Task: estimate the r2SCAN result for Ti4SiC2O [P6_3/mmc, No. 194].
Answer: ΔHf -1.4 eV/atom

Q: What does r2SCAN give for Tb4CuAl12 [Im-3m]?
A: The ΔHf is -0.5 eV/atom.

Q: What does r²SCAN+U give for Cu3AuO2 [R-3m, No. 166]?
A: The magnetization M is 0.0 μ_B/atom.

Q: What does r2SCAN give for CeNiPb [F-43m, No. 216]?
A: The volume is 23 Å3/atom.

Task: estimate the r²SCAN's bands fitted to HSE06's (with spin-orbit coupling) result for Zn2BiSb3 [P2_1/c, No. 14].
Answer: bandgap of the input band structure (HSE06 with SOC) 0.57 eV

Task: estimate the r²SCAN+rVV10 result for NaAg3Ti2Se6 [Cm, No. 8].
Answer: crystallographic density Dx 5.62 g/cc, energy relative to competing phases 69 meV per atom and cohesive energy (E_coh) 3.86 eV/atom

Q: What does r²SCANh give for CuTa3O8 [Ibam, No. 72]?
A: The calculated band-gap energy is 2.2 eV.

Q: What does r²SCAN+rVV10 give for RbLi2I2Br [P-4m2, No. 115]?
A: The crystallographic density Dx is 3.69 g/cc, the energy relative to competing phases is 20 meV per atom and the cohesive energy (E_coh) is 3.00 eV/atom.

Task: estimate the r2SCAN result for Rb2Pt2Ge [Immm, No. 71].
Answer: magnetization M 0.0 μ_B/atom

Q: What does r2SCAN give for Na3CaSi8 [P-3m1, No. 164]?
A: The transparency bandwidth above the lowest plasmon energy is 0.04 eV, the hyperbolic bandwidth is 0.07 eV, the C* is 9, the perceptual lightness L* is 61, the a* value is -3 and the b* color value (+ yellow, − blue) is -8.

Q: What does r2SCAN give for ordered Hf0.75Zr0.25C [Pm-3m, No. 221]?
A: The crystallographic density Dx is 11.08 g/cc, the energy relative to competing phases is 4 meV per atom, the cohesive energy (E_coh) is 7.97 eV/atom and the total density of states (TDOS) at EF is 0.12 per eV per atom.

Q: What does Boltzmann equation in PET-MAD, on a structure that the potential relaxed and DFT didn't give for BaBiCuTe3 [Pnma, No. 62] (temperature: 300)?
A: The ratio of coherences' conductivity κC to total lattice thermal conductivity at room temperature (Boltzmann equation, machine-learned force field) is 23.72 %, the MLIP-BTE ratio of four-phonon to total scattering for heat-conducting modes at room temperature is 8.1 %, the Λ at κ_cum/κL = 0.5 (MLP-based phonon BTE, 300 K) is 12.6 nm, the 300 K lattice thermal conductivity (LTC) along a from the Peierls–Boltzmann equation using a machine-learned potential is 0.55 W/(m·K), the κ_lat along the b axis at room temperature from the phonon Boltzmann equation with a machine-learned potential is 1.06 W/(m·K) and the c-axis κ_lat at room temperature from Boltzmann transport with a machine-learned force field is 0.43 W/(m·K).

Task: estimate the r2SCAN result for Si3N4 [P3].
Answer: modulus of rigidity 142 GPa and tensile modulus 357 GPa
As measured, Si3N4 (phase not stated) has a shear modulus of 126 GPa. As measured, Si3N4 (β, P63/m) has a Young's modulus of 304 GPa (ceramic, sintered).

Task: estimate the phonons alone in r²SCAN, at 300 K result for Ca2Pd6Al [Fm-3m].
Answer: r2SCAN electron mean free path at room temperature 25.7 nm

Task: estimate the G0W0 from r²SCAN result for BeB2CN4 [I-42m, No. 121].
Answer: calculated minimum direct band gap (G0W0+SOC) 6.33 eV and calculated difference between the direct and fundamental band gaps (G0W0+SOC) 0.00 eV

Task: estimate the r2SCAN result for CsCl-type ScRh.
Answer: ΔHf -1.1 eV/atom
In experiments on it, the formation enthalpy is -189 kJ/mol.